Within bond-order (force field), zinc-blende gallium(III) arsenide in F-43m (+4.5% shear, axes [110] and [001]) (remark: without LO-TO splitting) is found to have a top zone-centre optical mode of 306 cm⁻¹. In experiments on unstrained GaAs (F-43m), the highest zone-centre phonon is 267.5 cm⁻¹ (zone-centre TO phonon).
InGaNAs in R3m was studied in MACE-MPA-0 (machine-learned potential) (remark: without LO-TO splitting), where its top zone-centre optical mode equals 448 cm⁻¹.
Within PET-MAD-S 1.6 (machine-learned potential), 2H-gallium(III) antimonide (remark: without LO-TO splitting) is found to have a top zone-centre optical mode of 222 cm⁻¹. Measurements on GaSb (F-43m) find a highest zone-centre phonon of 226 cm⁻¹ (by Raman scattering, on a bulk sample).
ordered Hg0.5Zn0.5S in P6_3mc (uniaxial [11-20] strain of +0.8%) was studied in WC (remark: without LO-TO splitting), where its top zone-centre optical mode equals 339 cm⁻¹.